Q: What does r2SCAN meta-GGA give for tetragonal Ta2MnFeIr2Al2 (space group P-4m2)?
A: The longitudinal speed of sound in a polycrystal is 5.484 km/s, the transverse speed of sound in a polycrystal is 2.984 km/s and the elastic Debye temperature is 410.1 K.

Task: estimate the GFN1-xTB (tight binding) result for cubic NbPd7 (space group Fm-3m) (at 3 GPa).
Answer: longitudinal speed of sound in a polycrystal 4.354 km/s, transverse speed of sound in a polycrystal 1.958 km/s and elastic Debye temperature 264.1 K

Task: estimate the PET-OMat-S (machine-learned potential) result for cubic Cr7Ni (space group Im-3m).
Answer: longitudinal speed of sound in a polycrystal 6.760 km/s, transverse speed of sound in a polycrystal 3.637 km/s and elastic Debye temperature 535.8 K

Q: What does DFT-LDA give for cubic platinum(II) bromide (PtBr2) (space group Pa-3) (remark: doubtful: the cell is unstable against strain in DFT)?
A: The longitudinal speed of sound in a polycrystal is 3.611 km/s, the transverse speed of sound in a polycrystal is 1.174 km/s and the elastic Debye temperature is 143.5 K.

Q: What does SevenNet-0 (machine-learned potential) give for cubic ScMnNi4 (space group F-43m)?
A: The longitudinal speed of sound in a polycrystal is 5.560 km/s, the transverse speed of sound in a polycrystal is 2.570 km/s and the elastic Debye temperature is 366.8 K.

Q: What does PET-OMat-S (machine-learned potential) give for cubic titanium monoantimonide (TiSb) (space group P213) (lattice parameters set to ZrSb values)?
A: The longitudinal speed of sound in a polycrystal is 3.754 km/s, the transverse speed of sound in a polycrystal is 2.119 km/s and the elastic Debye temperature is 247.0 K.

Q: What does PET-OMat-S (machine-learned potential) give for cubic WPbO4 (space group P213)?
A: The longitudinal speed of sound in a polycrystal is 2.711 km/s, the transverse speed of sound in a polycrystal is 1.601 km/s and the elastic Debye temperature is 199.4 K.

Task: estimate the DFT (PBEsol) result for Co7Ga3 (space group C2/m).
Answer: longitudinal speed of sound in a polycrystal 5.627 km/s, transverse speed of sound in a polycrystal 2.670 km/s and elastic Debye temperature 400.7 K

Task: estimate the PET-OMat-S (machine-learned potential) result for cubic TaPd12 (space group Im-3).
Answer: longitudinal speed of sound in a polycrystal 4.211 km/s, transverse speed of sound in a polycrystal 1.792 km/s and elastic Debye temperature 239.2 K

Q: What does DFT (PBEsol) give for tetragonal Fe5GaSn2 (space group I4/mmm)?
A: The longitudinal speed of sound in a polycrystal is 4.971 km/s, the transverse speed of sound in a polycrystal is 2.450 km/s and the elastic Debye temperature is 347.1 K.

Q: What does CHGNet 0.3.0 (machine-learned potential) give for full-Heusler HfNi2Sn?
A: The longitudinal speed of sound in a polycrystal is 3.724 km/s, the transverse speed of sound in a polycrystal is 0.916 km/s and the elastic Debye temperature is 125.0 K.
In the lab, it shows a Debye temperature of 280 K (calorimetric, low-temperature specific heat).

Task: estimate the r2SCAN meta-GGA result for PdAu5Ni4 (space group Cmmm).
Answer: longitudinal speed of sound in a polycrystal 3.726 km/s, transverse speed of sound in a polycrystal 1.440 km/s and elastic Debye temperature 199.3 K

Task: estimate the DFT (PBEsol) result for monoclinic gadolinium dicarbide (GdC2) (space group C2/c).
Answer: longitudinal speed of sound in a polycrystal 4.766 km/s, transverse speed of sound in a polycrystal 2.563 km/s and elastic Debye temperature 353.1 K

Task: estimate the DFT (PBEsol) result for orthorhombic Rh6CoPt (space group Cmmm).
Answer: longitudinal speed of sound in a polycrystal 6.000 km/s, transverse speed of sound in a polycrystal 3.377 km/s and elastic Debye temperature 470.9 K

Q: What does DFT (PBEsol) give for SrSbAsO6 (space group P-31c)?
A: The longitudinal speed of sound in a polycrystal is 5.901 km/s, the transverse speed of sound in a polycrystal is 3.221 km/s and the elastic Debye temperature is 448.6 K.

Q: What does MACE-MPA-0 (machine-learned potential) give for cubic Rb3SbTe4 (space group I-43m)?
A: The longitudinal speed of sound in a polycrystal is 1.827 km/s, the transverse speed of sound in a polycrystal is 0.859 km/s and the elastic Debye temperature is 80.68 K.

Q: What does r2SCAN meta-GGA give for Fe2InSi (space group P4/mmm) (remark: doubtful: it relaxed to a cell whose proportions differ from the given one's by over 8%)?
A: The longitudinal speed of sound in a polycrystal is 5.120 km/s, the transverse speed of sound in a polycrystal is 2.639 km/s and the elastic Debye temperature is 367.5 K.

Task: estimate the BEEF-vdW result for cubic SrAu4Sn (space group F-43m).
Answer: longitudinal speed of sound in a polycrystal 2.789 km/s, transverse speed of sound in a polycrystal 1.264 km/s and elastic Debye temperature 149.4 K

Q: What does SevenNet-0 (machine-learned potential) give for cubic NiRu7 (space group Fm-3m)?
A: The longitudinal speed of sound in a polycrystal is 5.117 km/s, the transverse speed of sound in a polycrystal is 1.324 km/s and the elastic Debye temperature is 188.2 K.

Q: What does DFT (PBEsol) give for monoclinic Sr4MgZn3Ge4 (space group C2/m)?
A: The longitudinal speed of sound in a polycrystal is 4.382 km/s, the transverse speed of sound in a polycrystal is 2.695 km/s and the elastic Debye temperature is 305.4 K.

Q: What does MACE-MPA-0 (machine-learned potential) give for Mg2NiLi (space group Fm-3m)?
A: The longitudinal speed of sound in a polycrystal is 5.433 km/s, the transverse speed of sound in a polycrystal is 3.080 km/s and the elastic Debye temperature is 403.7 K.

Q: What does PBEsol+U give for cubic Sr3ZnO4 (space group Pm-3m)?
A: The longitudinal speed of sound in a polycrystal is 5.847 km/s, the transverse speed of sound in a polycrystal is 3.360 km/s and the elastic Debye temperature is 447.3 K.

Task: estimate the PET-OMat-S (machine-learned potential) result for Ba2SrFeO6 (space group Fm-3m).
Answer: longitudinal speed of sound in a polycrystal 5.295 km/s, transverse speed of sound in a polycrystal 2.779 km/s and elastic Debye temperature 371.3 K

Q: What does MACE-MPA-0 (machine-learned potential) give for cubic La6Al2NO (space group Fm-3m)?
A: The longitudinal speed of sound in a polycrystal is 4.338 km/s, the transverse speed of sound in a polycrystal is 2.404 km/s and the elastic Debye temperature is 269.9 K.